Simulation summary

## yttrium hafnium nitride Y$_5$HfN$_6$ (C2/m), at 15 GPa
DFT-HSE06 results
mean atomic volume: 13 Å³/atom

## intermetallic Ti$_5$In$_{11}$ (P4mm)
PET-OMAD-S (machine-learned potential) results
B$_0$: 86 GPa

## ordered CdSe$_{0.25}$Te$_{0.75}$ (P3m1)
SevenNet-0 (machine-learned potential) results
shear modulus (VRH average): 9.77 GPa
E$_{VRH}$: 26.85 GPa
c$_{11}$: 48.74 GPa
c$_{12}$: 30.82 GPa
c$_{13}$: 26.78 GPa
c$_{33}$: 55.50 GPa

## LiBiSi$_2$O$_6$ (R3)
SOGGA results
hole conductivity effective mass (directional harmonic mean): 1.158 mₑ

## Ti5Si (R32), at 5 GPa
DFT-PBEsol results
mean atomic volume: 15 Å³/atom

## barium titanium tin oxide Ba$_2$TiSnO$_6$ (P4/mmm), +5.4% shear strain between [001] and [110]
PBEsol+U results
calculated direct gap E$_g$,dir: 2.938 eV

## intermetallic FeCo$_3$Al$_2$ (P4/mmm)
DFT-PBEsol results
electronic density of states near the Fermi level (within about 0.2 eV): 0.405 states/eV per atom
shear modulus (VRH average): 108.7 GPa
E$_{VRH}$: 275.8 GPa
c$_{11}$: 292.0 GPa
c$_{12}$: 152.6 GPa
c$_{13}$: 154.8 GPa

## cesium thallium gallium chloride Cs$_2$TlGaCl$_6$ (P4/mmm)
DFT-PBEsol results
electronic density of states near the Fermi level (within about 0.2 eV): 0.183 states/eV per atom

## tin(IV) fluoride (C2/c)
r2SCAN+D3(BJ) results
effective mass of electrons: 0.44 mₑ

## lithium orthovanadate (I$\bar{4}$2m)
DFT-PBEsol results
formation energy from the elements: -2.4 eV/atom

## intermetallic MnCu$_{14}$Sn (P4/mmm)
DFT-HSE06 results
net magnetic moment μ: 0.3 μB/atom

## orthorhombic MnAl$_6$, -2.25% uniaxial strain along [001]
PBEsol+DMFT results
largest screened d-shell local moment in the paramagnetic phase: 0.227 μ_B
largest instantaneous d-shell magnetic moment: 1.877 μ_B
m*/m$_{band}$: 1.197

## In$_4$NSb$_3$ (R3m), at 1.5 GPa
DFT-HSE06 results
mean atomic volume: 29 Å³/atom

## lithium gallium tin selenide LiGaSnSe$_4$ (Aem2)
DFT-PBEsol results
energy difference ΔE with respect to the I$\bar{4}$ ordered configuration: 42.25 meV per atom

## B$_3$AlNP$_3$ (Amm2)
MN12-SX results
calculated band-gap energy: 1.1 eV

## C$_{13}$H$_{10}$N$_4$O$_5$ (C2), +3% biaxial strain in the (010) plane
r2SCAN+D3(BJ)-ATM results
mean atomic volume: 10 Å³/atom
experiment: unstrained C13H10N4O5 (C2): volume = 9.89 Å³/atom (120 K, diffraction)

## ordered W$_{0.5}$Mo$_{0.5}$ (Fd$\bar{3}$m)
DFT-HSE06 results
electronic density of states near the Fermi level (within about 0.2 eV): 0.343 states/eV per atom
shear modulus (VRH average): 156.1 GPa
E$_{VRH}$: 400.9 GPa
c$_{11}$: 562.6 GPa
c$_{12}$: 182.6 GPa
c$_{44}$: 136.9 GPa

## rock-salt ScSe (Fm-3m), -3% biaxial strain in the (111) plane
DFT-r2SCAN results
mean atomic volume: 20 Å³/atom
experiment: unstrained ScSe (Fm-3m): volume = 20.09 Å³/atom (diffraction)

## PbZnSSe (P6$_3$mc)
PBE0 results
calculated direct gap E$_g$,dir: 2.298 eV

## intermetallic RuCo$_3$Cu (R3m)
DFT-r2SCAN results
remark: doubtful: it includes the strain energy of another functional's geometry
formation energy from the elements: 0.2 eV/atom

## MgIrRuFeC (Pmmm)
DFT (LDA) results
remark: not the ground state
net magnetic moment μ: 0.2 μB/atom

## PbGe3O8 (C2/m), -1.6% uniaxial strain along [010]
HSE06@PBE results
calculated band-gap energy: 2.3 eV

## trimanganese silicide (Pm$\bar{3}$n)
DFT (LDA) results
net magnetic moment μ: 0.3 μB/atom

## holmium indium selenide HoInSe$_2$ (R$\bar{3}$m)
HISS results
net magnetic moment μ: 1.0 μB/atom